Simulation summary

With PBEsol, we obtain for In2Ga3AsN4 (P1) (+2.4% uniaxial strain along [001]) a lattice parameter along the a axis of 4.940 Å, a cell length b of 5.901 Å, a unit cell dimension c of 6.126 Å, a calculated density of 6.350 g/cm3, a mean nearest-neighbour distance of 2.055 Å and a smallest first-neighbour distance of arsenic of 2.375 Å.

With TASK, we obtain for NaCl-type SrSe a theoretical lowest direct band-gap energy E_dir of 4.359 eV. Experimentally, it has a smallest direct gap of 4.47 eV (NaCl structure, 2 K, at X).

Calculations on CsCl-type CsBr (Pm-3m) with PBE+D3(BJ) (remark: without LO-TO splitting) yield a highest-frequency Γ mode without LO–TO splitting of 68 1/cm. As measured, it has a highest zone-centre phonon of 76.39 cm⁻¹ (measured phonon dispersion).

With PBE, we obtain for Co7Ti4Ge6 (No. 229) (at 3 GPa) a theoretical Eg of 0.00 eV.

With PBEsol, we obtain for a sheet of Sn2TiS6 a conduction band minimum below the vacuum level of 5.83 eV.

With PBEsol, we obtain for ordered AgCl0.6I0.4 (No. 71) (+2% biaxial strain in the (001) plane) a lattice parameter along the a axis of 4.126 Å, a cell length b of 5.833 Å, a unit cell dimension c of 19.25 Å, a calculated density of 6.448 g/cm3, a mean nearest-neighbour distance of 2.760 Å and a smallest first-neighbour distance of chlorine of 2.706 Å.

With PBEsol, we obtain for Ta2Y2O9 (No. 12) an average distance from the Y site to its 9 nearest neighbors of 2.459 Å.

With LAK, we obtain for LaIr3 (R-3m) (at 16 GPa) an average volume per atom of 17.8 Å3/atom.

With PBE, we obtain for MnTe (No. 194) an average volume per atom of 24.2 Å3/atom. In the lab, MnTe (Fm-3m) shows a volume of 26.73 Å³/atom (diffraction).

With r²SCAN, we obtain for Ba2TiRuO6 (P4/mmm) a net magnetic moment μ of 0.20 Bohr magnetons per atom.

Calculations on GaVCGe (R3m) with PBE yield a lattice parameter along the a axis of 3.207 Å, a unit cell dimension c of 21.02 Å, a calculated density of 5.462 g/cm3 and a mean nearest-neighbour distance of 2.109 Å.

Calculations on AlBaSiH (No. 156) with PBEsol yield a lattice parameter along the a axis of 4.307 Å, a unit cell dimension c of 5.085 Å, a calculated density of 3.931 g/cm3, a mean nearest-neighbour distance of 2.144 Å, a smallest first-neighbour distance of hydrogen of 1.750 Å and a distance from H to its farthest first-shell neighbor of 1.750 Å. Measurements on it find a = 4.309 Å (powder).